Computed values

Crystal & Symmetry & Case & Functional & Remark & Calculated band gap [eV] & experiment \\
\hline
antifluorite Li₂Se & - & -1% biaxial strain in the (111) plane & GW (G0W0@PBE) & - & 4.48 & - \\
trigonal ordered PbS₀.₅Se₀.₅ & #156 & - & DFT-HSE06 & - & 0.69 & PbS0.5Se0.5 (alloy, Fm-3m): band gap = 0.33 eV (300 K) \\
antifluorite K₂Se & - & - & GW (G0W0@PBE) & - & 3.71 & - \\
cubic BAs & F-43m & - & PBE0@PBE & - & 2.45 & band gap = 1.8 eV (approximate value) \\
monoclinic GaAl₂PSb₂ & #8 & - & DFT-r2SCAN & - & 1.03 & - \\
tetragonal ordered Mg₀.₇₅Zn₀.₂₅O & #123 & -0.8% biaxial strain in the (001) plane & DFT-HSE06 & - & 4.47 & - \\
rhombohedral RbO₃Cl & #160 & - & HSE06@PBE & - & 6.78 & - \\
2H-SnS₂ & #164 & +0.75% biaxial strain in the (0001) plane & HSE06@PBE & - & 1.95 & unstrained SnS2 (P-3m1): band gap = 2.17 eV \\
hexagonal CrSi₂ & - & - & DFT-PBE & - & 0.34 & band gap = 0.34 eV (300 K, bulk sample) \\
fluorite-type AuIn₂ & - & -0.5% uniaxial strain along [001] & DFT-PBE & - & 0.00 & unstrained AuIn2 (Fm-3m): band gap = 0 eV (a metal, no gap) \\
tetragonal AlBN₂ & #115 & +2% biaxial strain in the (110) plane & GW (G0W0@PBEsol) & - & 4.49 & - \\
mixed-valence perovskite CsAuI₃ & - & - & DFT-PBEsol & doubtful & 0.42 & band gap = 1.31 eV \\
tetragonal NbZr₂CN₂ & #107 & - & DFT-r2SCAN & - & 0.00 & - \\
wurtzite ZnO & P63mc & at 2.5 GPa & GW (G0W0@PBE) & - & 1.89 & ZnO (wurtzite, P63mc) at ambient pressure: band gap = 3.37 eV (bulk) \\
rock-salt KBr & - & - & PBE0@PBE & - & 6.42 & band gap = 7.4 eV (rock salt, mostly low-temperature values) \\
GeSi3 & P3m1 & - & DFT-PBE & - & 0.39 & - \\
cubic BN & #216 & at 20 GPa & DFT-PBE & - & 4.52 & BN (zinc blende, F-43m) at ambient pressure: band gap = 6.2 eV (soft x-ray emission spectroscopy) \\
AlSb & - & +4.5% biaxial strain in the (001) plane, other dimensions held & DFT-PBE & - & 0.73 & unstrained AlSb (zincblende, F-43m): band gap = 1.6 eV (0 K) \\
ScAuGe & P63mc & -4.5% biaxial strain in the (0001) plane & DFT-PBEsol & - & 0.00 & - \\
wurtzite SiC & - & at 2 GPa & HSE06+D3(BJ) & - & 3.17 & SiC (P63mc) at ambient pressure: band gap = 3.33 eV (optical) \\
zinc-blende AlP & F-43m & +2% uniaxial strain along [001] & GLLB-SC & - & 2.67 & unstrained AlP (F-43m): band gap = 2.52 eV \\
rhombohedral GeTe & - & - & PBE0@PBE & - & 1.14 & band gap = 0.6 eV (distorted rock salt) \\
tetragonal ordered Sc₀.₅Ga₀.₅N & #115 & - & LAK & - & 2.74 & - \\
tetragonal Hf₂Si & #140 & on the lattice of Hf2Ge & DFT-r2SCAN & - & 0.00 & - \\
HfTiNbN3 & I4mm & - & vdW-DF-cx & - & 0.00 & - \\
tetragonal BaCu₂Se₂ & #139 & - & mBJ & - & 0.99 & BaCu2Se2 (Pnma): optical gap = 1.8 eV (roughly, at room temperature, by optical transmission and diffuse reflectance, on a polycrystal) \\
monoclinic TaTiMo₂ & #10 & - & optB88-vdW & - & 0.00 & - \\
1T-SnSe2 & P-3m1 & - & GW (G0W0@PBE) & - & 0.68 & band gap = 1.0 eV \\
cubic Na₂AuSn & #216 & - & DFT-PBEsol & - & 0.00 & - \\
TaWMoAs3 & P3m1 & - & PW91 & - & 0.00 & - \\
B2AsSb & R3m & +3% uniaxial strain along [0001] & DFT-PBEsol & - & 0.49 & - \\
trigonal In₃NP₂ & #156 & - & B3LYP & - & 0.43 & - \\